Computed values

AuPdCo2La4C2 (space group #139) by PBEsol -> bulk modulus 104 GPa
In2S2Te (space group #109), Cl replacing S (ClS), substituted fraction x = 1/12 by PBEsol -> lattice constant a 7.570 Å, lattice constant c 10.90 Å, mean distance from the doped site to its 3 nearest neighbours 2.808 Å, change in volume per atom 0.373 %
SnTe2 (space group #137) by r²SCAN+D3(BJ) -> bulk modulus 24 GPa
BaAg2SiSe2Te2 (space group Fmm2) by rMS-RPBEl -> electron effective mass 0.16 m_e
SnCaGe3O9 (space group #5) by PBEsol -> volume 13 Å³/atom
Au4Al3 (space group Fmmm) by mBEEF -> density of states within about 0.4 eV of the Fermi level 0.180 states/eV per atom
ScIrAu2 (space group P4/mmm), neutral Sc vacancy, 32-atom cell, from the pure elements by HSE06 (remark: doubtful: it includes the strain energy of another functional's geometry) -> formation energy 4.6 eV
CoCuAl6 (space group Pmmm), neutral Co vacancy, 32-atom cell, from the pure elements by MACE-MPA-0 (machine-learned potential) -> formation energy 1.2 eV
AgNaO (space group #67), Mg replacing Ag (MgAg), substituted fraction x = 1/8 by HSE06 -> computed widest gap near the Fermi level 1.689 eV, computed gap between filled and empty levels 0.000 eV
In8P7Sb (space group #160), neutral Cu at an interstitial site (Cu_{i}), 48-atom supercell, referenced to the pure elements by r2SCAN (remark: doubtful) -> formation energy 1.7 eV
W15Pd (space group #65), pair in the middle configuration by r2SCAN -> density of states within about 0.4 eV of the Fermi level 0.528 states/eV per atom
rutile-type RuO2 by r2SCAN -> volume 10 Å³/atom [lab value: volume = 10.46 Å³/atom (diffraction)]
Ti5O2 (space group #15) by PBEsol -> density of states within about 0.4 eV of the Fermi level 0.658 states/eV per atom, shear modulus (Hill average) 85.69 GPa, Young's modulus (Hill average) 221.6 GPa, Poisson's ratio (Hill average) 0.293, longitudinal speed of sound in a polycrystal 7.581 km/s, transverse speed of sound in a polycrystal 4.103 km/s
IrNdP (space group #109) by TM -> volume 19 Å³/atom
SrAsH (space group R3m), neutral H vacancy, 48-atom cell by optB86b-vdW (remark: doubtful) -> net spin moment of the cell 0.498 μB, largest spin moment on one atom 0.098 μB
LaSF (space group #194), neutral vacant F site (VF), 24-site supercell by HSE06 (remark: doubtful: the moment doesn't fit the electron count, so bands are partly filled on this k-mesh) -> computed widest gap near the Fermi level 2.285 eV, computed gap between filled and empty levels 0.000 eV, net spin moment of the cell 0.750 μB, largest spin moment on one atom 0.040 μB [lab value: undoped LaSF (P4/nmm): band gap = 2.71 eV (powder, diffuse reflectance)]
Rb2N3I(100) slab (space group #127), 6.2 Å thick film by MS1 -> ionization potential 5.3 eV
FeSrB(100) slab (space group #129), 9.2 Å thick film by HSE06 -> magnetic moment 0.6 μB/atom
AlGaInAs3(11-20) slab (space group #156), 6.2 Å thick film by PET-MAD-S 1.6 (machine-learned potential) -> surface energy 0.7 J/m2
TaHfS2Se2 (space group #156), neutral vacant Se site (VSe) (next to 3 Hf), 24-site supercell by optB88-vdW -> density of states within about 0.4 eV of the Fermi level 0.510 states/eV per atom
AcAt3, (0001)-oriented slab, thickness ~12 Å, Br replacing the outermost At atoms by HSE06 -> computed smallest direct gap 3.068 eV
FeCoGa (space group I4mm), neutral Fe-on-Co antisite, 27-atom cell, from the pure elements by HSE06 (remark: doubtful: it includes the strain energy of another functional's geometry) -> formation energy 0.4 eV
Al3RhMg2 (space group #194), neutral Al antisite on the Rh site (AlRh), 36-atom supercell, referenced to the pure elements by LDA (remark: doubtful: it includes the strain energy of another functional's geometry) -> formation energy 2.1 eV
Cr5Ba5O14 (space group #164), Mo replacing Cr (MoCr) (site 3 of 3), substituted fraction x = 1/5 by r2SCAN (remark: not the ground state; doubtful: the run may have ended in a false, metastable or unconverged electronic or spin state) -> net spin moment of the cell 12 μB